{"compound": "hexagonal diamond Si", "space_group": "P63/mmc", "system": "+0.5% biaxial strain in the (10-10) plane", "method": "HSE06@PBE", "computed smallest direct gap [eV]": 1.610, "observed": "unstrained Si (Fd-3m): smallest direct gap 3.4 eV (298 K, at Γ)"}
{"compound": "cubic caesium cadmium chloride", "space_group": "Pm-3m", "system": "biaxial ε_∥ = -3%, (001) plane", "method": "PBE", "computed smallest direct gap [eV]": 2.272, "observed": "unstrained CsCdCl3 (P63/mmc): optical gap 4.75 eV (optical absorption)"}
{"compound": "GaP", "space_group": "R-3m", "method": "CHGNet 0.3.0 (machine-learned potential)", "shear modulus (Hill average) [GPa]": 16.49, "Young's modulus (Hill average) [GPa]": 45.25, "elastic constant C11 [GPa]": 87.34, "elastic constant C12 [GPa]": 48.98, "elastic constant C13 [GPa]": 42.80, "elastic constant C33 [GPa]": 85.69, "observed": "GaP (F-43m): shear modulus 55.3 GPa (isotropic average of measured elastic constants), Young's modulus 142 GPa"}
{"compound": "zinc-blende Si0.5Ge0.5", "space_group": "F-43m", "method": "PBEsol", "shear modulus (Hill average) [GPa]": 56.30, "Young's modulus (Hill average) [GPa]": 137.3, "energy relative to the P3m1 structure [meV/atom]": -1.19}
{"compound": "hexagonal TiSi (titanium monosilicide)", "space_group": "P63/mmc", "method": "TPSS", "density of states within about 0.2 eV of the Fermi level [states/eV per atom]": 0.257}
{"compound": "rhombohedral ordered AgTa0.5Nb0.5O3", "space_group": "R3", "method": "LDA (VWN)", "computed smallest direct gap [eV]": 2.034}
{"compound": "NbS2 (niobium disulphide)", "system": "isolated sheet, fixed NbSe2 cell", "method": "AM05", "work function [eV]": 6.18}
{"compound": "tetragonal InTe (indium(II) telluride)", "space_group": "I4/mcm", "system": "biaxial ε_∥ = +3%, (001) plane", "method": "SevenNet-l3i5 (machine-learned potential)", "remark": "without LO-TO splitting", "highest zone-center phonon frequency [cm⁻¹]": 163}
{"compound": "cubic SrTiO3", "space_group": "Pm-3m", "method": "RPBE", "volume [Å³ per atom]": 12.6, "observed": "volume 11.91 Å³/atom (diffraction)"}
{"compound": "NbTaPdSe6", "system": "isolated sheet, fixed PdTaNbS6 cell", "method": "r2SCAN", "remark": "doubtful", "density of states within about 0.2 eV of the Fermi level [states/eV per atom]": 0.170}
{"compound": "YSc", "space_group": "P-6m2", "method": "PBEsol", "density of states within about 0.2 eV of the Fermi level [states/eV per atom]": 1.902, "mean Fermi velocity [10⁵ m/s]": 2.609}
{"compound": "monoclinic ordered Hf0.25Zr0.5Ti0.25O2", "space_group": "P2", "system": "strained +0.75% in shear between [010] and [001]", "method": "r2SCAN", "mean distance to the nearest neighbour [Å]": 2.006, "shortest distance from Hf to its first shell of neighbours [Å]": 2.022, "longest distance from Hf to its first shell of neighbours [Å]": 2.145}
{"compound": "orthorhombic Ge7C3", "space_group": "Imm2", "method": "SevenNet-l3i5 (machine-learned potential)", "remark": "doubtful: it relaxed to a cell whose proportions differ from the given one's by over 8%", "formation energy [eV per atom]": 0.38}
{"compound": "hexagonal GaV6ScGe5", "space_group": "P-6m2", "method": "PBE", "net magnetic moment [μB per atom]": 0.00}
{"compound": "monoclinic Mo7Ti", "space_group": "P2/m", "method": "SevenNet-0 (machine-learned potential)", "volume [Å³ per atom]": 15.9}
{"compound": "rhombohedral CuFeSe2 (copper iron diselenide)", "space_group": "R-3m", "system": "starting from the C2/m structure", "method": "PET-OMat-S (machine-learned potential)", "energy relative to the R-3m structure [meV/atom]": 0.00}